DFT results

SrCaMgAs2 [Cmc21] by r²SCAN + spin-orbit coupling => intrinsic conductivity per unit relaxation time (σ/τ) at T = 600 K 1.7e-05 ×10¹⁸ per Ω m s, intrinsic conductivity per unit relaxation time (σ/τ) at T = 900 K 0.0019 ×10¹⁸ per Ω m s
ZnCo2SbO6 [P1] by r²SCAN+U => vibrational contribution to the free energy at 50 K 66 meV/atom, vibrational contribution to the free energy at 100 K 65 meV/atom, vibrational contribution to the free energy at 200 K 56 meV/atom, vibrational contribution to the free energy at 298 K 41 meV/atom, vibrational contribution to the free energy at 600 K -43 meV/atom, vibrational contribution to the free energy at 1000 K -210 meV/atom
Hf₂ZrPd₄Sb₄ [I4̄2m] by r²SCAN + spin-orbit coupling (remark: The undoped crystal's own electrons and holes change the coefficient by 10 μV/K or more up to 10¹⁹ per cm³ at 900 K, and the second set's often at heavier doping and lower temperature too. Those values hang on the gap, and on giving electrons and holes the same relaxation time. HSE06 gives these bands a gap of 0.93 eV) => intrinsic conductivity per unit relaxation time (σ/τ) at T = 600 K 0.0042 ×10¹⁸ per Ω m s, intrinsic conductivity per unit relaxation time (σ/τ) at T = 900 K 0.12 ×10¹⁸ per Ω m s
orthorhombic Sb₂Se₃ [Pnma], n-type carriers by HSE06 + spin-orbit coupling => thermoelectric power (TEP) at 600 K with doping of 1e+18 per cubic centimetre -579 μV/K, thermoelectric power (TEP) at 600 K with doping of 1e+19 per cubic centimetre -381 μV/K, thermoelectric power (TEP) at 600 K with doping of 1e+20 per cubic centimetre -188 μV/K, thermoelectric power (TEP) at 600 K with doping of 1e+21 per cubic centimetre -46 μV/K
Ca3WO6 [P21/c] by r2SCAN meta-GGA => static dielectric constant 23.9 [experimental value: static permittivity = 15.3 (polycrystal, microwave dielectric measurement)]
BaYCuCoO5 [P4mm] by r²SCAN+U => phonon cutoff frequency 672 1/cm, maximum ω_LO(Γ) 672 1/cm, DOS-weighted average phonon frequency ω_av 295 1/cm, T_D derived from the average phonon frequency 566 K, largest frequency gap in the phonon band structure 17 1/cm, zero-point energy 54.8 meV/atom
MgAl₂GeN₄ [I4̄2m], hole carriers by HSE06 + spin-orbit coupling => thermoelectric power (TEP) at 900 K with doping of 1e+18 per cubic centimetre 878 μV/K, thermoelectric power (TEP) at 900 K with doping of 1e+19 per cubic centimetre 679 μV/K, thermoelectric power (TEP) at 900 K with doping of 1e+20 per cubic centimetre 481 μV/K, thermoelectric power (TEP) at 900 K with doping of 1e+21 per cubic centimetre 284 μV/K
IrSi₃P₂ [P1] by r2SCAN meta-GGA (remark: signs depend on the cell's orientation) => linear electro-optic coefficient r52 0.33 pm/V, linear electro-optic coefficient r62 -0.30 pm/V, linear electro-optic coefficient r41 0.22 pm/V, linear electro-optic coefficient r63 0.21 pm/V, linear electro-optic coefficient r22 -0.19 pm/V, linear electro-optic coefficient r21 -0.15 pm/V